TaB2 (space group P63/mmc) by HISS -> incompressibility 315 GPa; vs experiment: TaB2 (AlB2-type hexagonal, P6/mmm): bulk modulus = 336.3 GPa (powder, equation of state from high-pressure X-ray diffraction)
RbK2ReO4 (space group I-4), +1.6% biaxial strain in the (001) plane by DFT-PBEsol (remark: without LO-TO splitting) -> maximum zone-center phonon frequency (no LO-TO splitting) 845 1/cm
RbZnSbCl6 (space group P312) by DFT-HSE06 -> atomic volume 31.9 Å3/atom
K2ScSbTe3S (space group Pm) by DFT-PBEsol (remark: doubtful) -> electron effective mass m* 0.23 m₀
In3AlAs2Sb2 (space group Cmm2) by SevenNet-l3i5 (machine-learned potential) -> incompressibility 45 GPa
MgCN2 (space group R-3m), +2.25% shear strain between [11-20] and [1-100] by DFT-PBEsol -> minimum optical phonon frequency ω_min at the Γ point (imaginary modes negative) 250.2 1/cm, average ε_∞ 3.420, static refractive index n(0) averaged over directions 1.849
HfCu (space group Pmma) by DFT-PBEsol -> atomic volume 16.3 Å3/atom
ScY4N5 (space group I4/m), on the lattice of ScIn4N5 by DFT-HSE06 -> minimum optical phonon frequency ω_min at the Γ point (imaginary modes negative) 163.6 1/cm
Ag2AuIn (space group P4/mmm) by DFT-r2SCAN -> density of electronic states g(E) within roughly 0.2 eV on either side of the Fermi level 0.276 states/eV per atom, mean Fermi velocity ⟨v_F⟩ 12.58 10⁵ m/s, isotropic shear modulus μ (Hill approximation) 21.38 GPa, Young's modulus E in the Hill approximation 59.93 GPa, elastic stiffness constant C11 122.7 GPa, elastic stiffness constant C12 110.8 GPa
SAt (space group P-1) by r2SCAN+D3(BJ) -> calculated min. direct gap 1.561 eV
CaAcGaO4 (space group I4mm), on the lattice of SrAcGaO4 by DFT-r2SCAN (remark: without LO-TO splitting) -> maximum zone-center phonon frequency (no LO-TO splitting) 612 1/cm
InGa2Al2P5 (space group R3m) by DFT-r2SCAN -> crystal density 3.589 g/cm³, average nearest-neighbor distance ⟨d_NN⟩ 2.378 Å, lattice parameter a 3.923 Å, lattice constant c 48.22 Å, ⟨d_NN⟩ (P site, 4-fold coordination) 2.407 Å